Simulation summary

Compound  Symmetry  System  Theory  Result  experiment
ThOS  P4/nmm  -  DFT (r2SCAN)  V/N 17.9 A^3/atom  volume 17.62 Å³/atom (100 K, diffraction)
NiAs-type CrS  P63/mmc  -  r2SCAN+rVV10  highest magnetic moment on any atom 3.32 Bohr magnetons; μ<sub>0M</sub> 0.00 T; magnitude of the spin polarization at the Fermi level 0.0 %; E(lowest non-FM order) − E(FM) -97 meV per magnetic atom  CrS (C2/c): ordered moment 3.4 μB (for Cr, 77 K)
MoGeSi  #129  -  DFT (r2SCAN)  shear modulus 170.9 GPa; Young's modulus (Y) 396 GPa  -
Cd2GaSi2As5  C2  -  hybrid DFT (HSE06)  calculated minimum direct band gap 1.28 eV  -
RaFeF<sub>5</sub>  #4  -  r2SCAN+U  highest magnetic moment on any atom 4.04 Bohr magnetons; μ<sub>0M</sub> 0.00 T; E(lowest non-FM order) − E(FM) -28 meV per magnetic atom  -
Heusler Co2FeSn  Fm-3m  -  DFT (r2SCAN)  highest magnetic moment on any atom 3.19 Bohr magnetons; μ<sub>0M</sub> 1.32 T; magnitude of the spin polarization at the Fermi level 100 %; E(lowest non-FM order) − E(FM) 152 meV per magnetic atom  Co2FeSn (Fm-3m): saturation moment per atom 1.295 μB (film, 5 K, magnetometry)
sodium zinc orthosilicate  #7  -  DFT (r2SCAN)  formation energy -2.35 eV per atom  -
GdCuW2O8  P2/c  -  r2SCAN+U  calculated density 8.01 g/cm^3; decomposition energy (negative if stable) 22 meV/atom  -
YIr2B2C  I4/mmm  -  DFT (r2SCAN)  V/N 12.5 A^3/atom  -
magnesium hafnate  #161  -  the Bethe-Salpeter equation (on r2SCAN's bands)  E<sub>b</sub>^BSE (lowest singlet exciton) 1.038 eV; energy of the first bright exciton relative to the lowest singlet exciton 35 meV; total oscillator strength of the lowest bright exciton 0.52 per nm³; polarization-maximized oscillator strength of the lowest bright excitonic transition 1.6 per nm³; E(S<sub>1</sub>) − E(T<sub>1</sub>) 75.2 meV  -
K<sub>3</sub>LiPb<sub>2</sub>O<sub>6</sub>  #12  -  r2SCAN+rVV10  shear modulus 40.4 GPa; Young's modulus (Y) 104 GPa  -
LiV2S4  Pnnm  double counting: fixed, kelvin: 600  PBEsol+DMFT at 600 K with a fixed double counting  share of the density of states projected onto magnetic ions at the poorer gap edge in dynamical mean-field theory (0 if there is no gap or a wide band sets it) 0.0 %  -
Li<sub>2</sub>Gd<sub>2</sub>InSn  #187  -  DFT (r2SCAN)  K<sub>0</sub> 50 GPa  -
NaMn<sub>2</sub>AsO<sub>6</sub>  #146  -  DFT (r2SCAN)  formation energy -1.82 eV per atom  -
KTl4O2I  P21/m  -  r2SCAN+rVV10  calculated density 7.97 g/cm^3; E<sub>coh</sub> 3.04 eV per atom  -
BaCa<sub>2</sub>Te<sub>3</sub>  #63  -  DFT (PBE)  V/N 37.3 A^3/atom  -
C49 hafnium disilicide  -  -  DFT (PBE)  calculated density 7.92 g/cm^3; decomposition energy (negative if stable) -20 meV/atom; E<sub>coh</sub> 5.74 eV per atom; D(E<sub>F</sub>) 0.24 per eV per atom  density 8 g/cm³
NaNiF<sub>4</sub>  #71  -  r2SCAN+U  calculated energy band gap 1.12 eV  -
SrSiF6  Cmc21  -  hybrid DFT (HSE06)  calculated minimum direct band gap 10.17 eV  -
La3V2N6  I4/mmm  no spin  DFT (r2SCAN)  calculated density 6.58 g/cm^3; E<sub>coh</sub> 6.07 eV per atom; D(E<sub>F</sub>) 0.249 per eV per atom  -
Na5Bi4Se9  C2/m  -  DFT (r2SCAN)  V/N 26.6 A^3/atom  -
Sr<sub>2</sub>Fe<sub>2</sub>O<sub>5</sub>  #139  -  r2SCAN+U  calculated density 5.04 g/cm^3  -
Mn<sub>4</sub>Os  #87  -  DFT (r2SCAN)  formation energy -0.06 eV per atom  -
CaIn<sub>2</sub>Bi<sub>2</sub>  #194  -  PBEsol, harmonic  lowest Γ-point optical phonon frequency (PBEsol, negative if imaginary) 21 cm⁻¹; PBEsol maximum zone-center phonon frequency without the nonanalytic term 177 cm⁻¹; min ω<sub>ph</sub>(q) over cell-doubling q (PBEsol, < 0 if imaginary) -10 cm⁻¹; most negative imaginary-mode wavenumber calculated with the PBEsol functional (0 if none) -10 cm⁻¹; highest phonon frequency calculated with PBEsol 177 cm⁻¹  -